Simulation summary

HSE06 gives Cs₂B₁₂I₁₂ [R-3] a calculated min. direct gap of 2.85 eV, a calculated band gap with SOC of 2.51 eV and a calculated lowest direct bandgap including spin-orbit interaction of 2.66 eV.
r2SCAN+rVV10 gives Pu₂YK₃S₆ [C2/m] a calculated min. direct gap of 0.90 eV and a calculated band gap with SOC of 0.74 eV.
HSE06 gives MgTbKBr₆ [P-31c] (remark: 4f levels left out) a calculated min. direct gap of 5.56 eV.
r2SCAN predicts that infinite-layer CuSrO₂ [P4/mmm] has a calculated min. direct gap of 0.89 eV. In the lab, CuSrO2 (Cmcm) shows an optical gap of 1.42 eV (roughly, for light polarised along the Cu–O chains, at 300 K, by optical absorption and photoreflectance, on a single crystal).
HSE06 predicts that C₁₄H₁₀O₆U [C2/m] has a calculated min. direct gap of 3.11 eV, a calculated band gap with SOC of 3.03 eV and a calculated lowest direct bandgap including spin-orbit interaction of 3.03 eV.
HSE06 gives CoLiPO₄ [Pnma] a calculated min. direct gap of 4.56 eV. Experiment gives it an optical gap of 4.6 eV (powder, main absorption edge in diffuse reflectance).
HSE06 predicts that Li₃Fr₂Br₅ [C2/m] has a calculated min. direct gap of 5.33 eV, a calculated band gap with SOC of 5.16 eV and a calculated lowest direct bandgap including spin-orbit interaction of 5.16 eV.
r2SCAN gives LaSiF₇ [P2₁/m] a calculated min. direct gap of 6.82 eV.
r2SCAN+rVV10 predicts that C9H5Cl3N2O [P21/c] has a calculated min. direct gap of 3.53 eV.
HSE06 predicts that CsNH₄O [P2₁/c] has a calculated min. direct gap of 5.89 eV and a calculated band gap with SOC of 5.86 eV.
HSE06 predicts that InLiTeS₄ [Imma] has a calculated min. direct gap of 1.80 eV, a calculated band gap with SOC of 1.24 eV and a calculated lowest direct bandgap including spin-orbit interaction of 1.74 eV.
HSE06 predicts that NH₉P₂O₈ [P2₁/c] has a calculated min. direct gap of 7.60 eV and a calculated band gap with SOC of 7.60 eV.
HSE06 predicts that PuTlBr₄ [C2/m] has a calculated min. direct gap of 2.91 eV.
HSE06 gives TlOs(SO4)2 [C2/m] a calculated min. direct gap of 2.24 eV.
HSE06 gives NpTl₂O₂Cl₄ [C2/m] a calculated min. direct gap of 2.80 eV.
HSE06 gives Ba2NpSe2S2 [I4/mmm] a calculated min. direct gap of 2.27 eV.